First-principles data

1. WRh₃ (Pmmn), (001) surface plane, 9.5 Å film: HSE06 computed band gap 0.00 eV
2. Au (Im-3m): PBEsol volume 17.1 Å³ per atom [measured: Au (Fm-3m): volume 16.88 Å³/atom (293 K, diffraction)]
3. ScIr₂In (P4/mmm), neutral scandium vacancy, 32-atom cell: r2SCAN mean outward shift of the defect site's first shell of neighbours -0.031 Å, largest shift of a host atom 0.102 Å
4. Ta4VMn5 (P4/mmm), (101) surface, 5.9 Å film: HSE06 work function 3.88 eV
5. Sc₄BiAs₂ (P2₁/m): r2SCAN+SOC density of states within about 0.4 eV of the Fermi level 0.585 states/eV per atom
6. Ni2GeO4 (Fd-3m), Br substituting for O, 1 in 16: r2SCAN computed gap between filled and empty levels 0.000 eV
7. Ga8As5Sb3 (Pmm2), Te substituting for As (site 1 of 4), 1 in 10: r2SCAN (remark: doubtful) substitution energy 0.80 eV
8. Sc₄Bi₂O (I4/mmm), (100) surface plane, 8.6 Å film: HISS computed band gap 0.00 eV
9. YLuO₃ (R3̄), titanium on the yttrium site, 1 in 6: r2SCAN net spin moment of the cell 1 μB, largest spin moment on one atom 0.740 μB
10. Pb3Sn2SeTe4 (I4/mmm), (100) surface, 8.9 Å film: HSE06 surface energy 0.19 J/m²
11. Ga₄Al₂P₄SbAs (Cmmm): r2SCAN-L volume 18.2 Å³ per atom
12. AuAgSn₂ (P2₁/m), (001) surface plane, 7.0 Å film: PBEsol surface energy 0.53 J/m²
13. WMoS4, V substituting for Mo in a sheet, 1 in 6: r2SCAN work function 5.95 eV
14. YNiGe₂ (Cmcm), (001) surface plane, 8.3 Å film: PBEsol surface energy 1.18 J/m²
15. LaRu₂SiAs (I4mm), neutral arsenic vacancy, 25-atom cell, from the pure elements: PBEsol formation energy 4.72 eV
16. Mg₃TaIr₄ (P4/mmm), neutral tantalum vacancy, 32-atom cell: OFR2 density of states within about 0.4 eV of the Fermi level 0.442 states/eV per atom
17. MnNi₅P (P4/mmm), neutral phosphorus antisite on the manganese site, 28-atom cell, from the pure elements: MACE-MPA-0 (machine-learned potential) formation energy -0.43 eV
18. Hf₂ZrSeTe₅ (P3m1), tantalum on the hafnium site (next to 6 Te), 1 in 8: SOGGA (remark: doubtful: it includes the strain energy of another functional's geometry) substitution energy 1.44 eV
19. Ag₈Cu, slab model of the (100) surface, about 9 Å thick ({731} on the underlying cubic axes): PBEsol work function 4.31 eV
20. LaRhSiN (P4/nmm), neutral La vacancy, 32-atom cell, from the pure elements: MACE-MPA-0 (machine-learned potential) formation energy 3.65 eV
21. RhCoCuAl3 (C2), Ni substituting for Rh, 1 in 4: r2SCAN substitution energy 0.89 eV
22. Y₅Ni₂Te (Fmmm), bromine on the tellurium site, 1 in 4: PBEsol+DMFT largest lasting moment of a d shell in the paramagnet 0.031 μB, largest instantaneous moment of a d shell 1.033 μB
23. Ga₃AlPAs₃ (Pc), neutral gallium self-interstitial, 32-atom cell, from the pure elements: LDA (remark: doubtful: it includes the strain energy of another functional's geometry) formation energy 1.98 eV
24. Ca₄Sb₂S (I4̄2d), neutral hydrogen interstitial, 28-atom cell, from the pure elements: r2SCAN+D3(BJ)-ATM formation energy 0.51 eV